Computed values

1. MnPd5P (space group P4/mmm), in the unit cell of MnNi5P: PBEsol+DMFT largest lasting moment of a d shell in the paramagnet 3.709 μB, largest instantaneous moment of a d shell 3.835 μB
2. sodium selenate (Na2SeO4) (space group I-42m): GGA-PBEsol volume 17.7 Å³/atom; vs experimental value: Na2SeO4 (Fddd): volume = 13.94 Å³/atom (diffraction)
3. lithium metagermanate (Li2GeO3) (space group Cc): PBE0 calculated smallest direct gap 6.173 eV; vs experimental value: Li2GeO3 (Cmc21): optical gap = 6.0 eV
4. In2YSi2 (space group I4/mmm): GGA-PBEsol density of states within about 0.2 eV of the Fermi level 0.539 states/eV per atom, Drude plasma energy (mean over directions) 6.950 eV, Drude plasma energy (in the basal plane) 5.664 eV, Drude plasma energy (along c) 8.985 eV, resistivity times mean free path, ρλ (mean over directions) 9.423 10⁻¹⁶ Ω m², resistivity times mean free path, ρλ (in the basal plane) 13.64 10⁻¹⁶ Ω m²
5. NiMoO3 (space group R-3), -2% biaxial strain in the (0001) plane: GGA-PBEsol (remark: without LO-TO splitting) highest zone-center phonon frequency 649 cm-1
6. Al4NAs3 (space group Amm2), +3% biaxial strain in the (010) plane: GGA-PBEsol (remark: doubtful: the average over energy may be far from the value at the Fermi level itself, and can even change the other way) density of states within about 0.2 eV of the Fermi level 0.150 states/eV per atom
7. HfTiN2O (space group I4mm): GGA-PBEsol lowest optical phonon at the zone centre (negative if imaginary) 174.4 cm⁻¹, mean electronic relative permittivity 7.435, long-wavelength refractive index (mean over directions) 2.727
8. Nb4S3Se5 (space group P3m1), +2.4% strain along [1-100], no Poisson relaxation: LDA calculated band gap 0.00 eV
9. TlNbO4 (space group P2/c): GGA-PBEsol formation energy -1.90 eV/atom
10. In3GaSbPAs2 (space group Cm): GGA-PBEsol shear modulus (Hill average) 26.57 GPa, Young's modulus (Hill average) 68.74 GPa, highest zone-centre vibration of the computed cell 308.3 cm⁻¹, energy of mixing from In3GaP2As2 and In3GaSb2As2 in the Cm structure 27.16 meV/atom, Poisson's ratio (Hill average) 0.294, Vickers hardness (empirical estimate) 4.012 GPa
11. Ba2ZnTe2F2 (space group P-4m2), sheared by +2.25% between the [001] and [100] axes: r²SCAN mean distance to the nearest neighbour 2.665 Å, shortest distance from Te to its first shell of neighbours 2.687 Å, longest distance from Te to its first shell of neighbours 2.710 Å
12. Ta2PtAl3 (space group R-3m): EAM (force field) (remark: doubtful: it relaxed to a cell whose proportions differ from the given one's by over 8%) elastic constant C44 33.58 GPa, Poisson's ratio (Hill average) 0.387, longitudinal speed of sound in a polycrystal 4.100 km/s, transverse speed of sound in a polycrystal 1.761 km/s, elastic Debye temperature 231.0 K
13. Ba2IrCu (space group R3m), (0001) in-plane biaxial strain of +1.5%: LDA density of states within about 0.2 eV of the Fermi level 0.393 states/eV per atom, mean Fermi velocity 2.888 10⁵ m/s, energy relative to the unstrained cell 4.170 meV/atom, mean in-plane stress, positive in tension 1.595 GPa
14. Ba2LuPO6 (space group Fm-3m), (001) in-plane biaxial strain of -0.8%: HISS+SOC (remark: without LO-TO splitting) highest zone-center phonon frequency 824 cm-1
15. GaAlNAs (space group Pmn21), on the lattice of GaAlNP: GGA-PBEsol mean distance to the nearest neighbour 2.012 Å, mean distance from the As site to its 4 nearest neighbours 2.359 Å
16. Ti6GaO (space group R-3): MACE-MPA-0 (machine-learned potential) lowest optical phonon at the zone centre (negative if imaginary) 95.88 cm⁻¹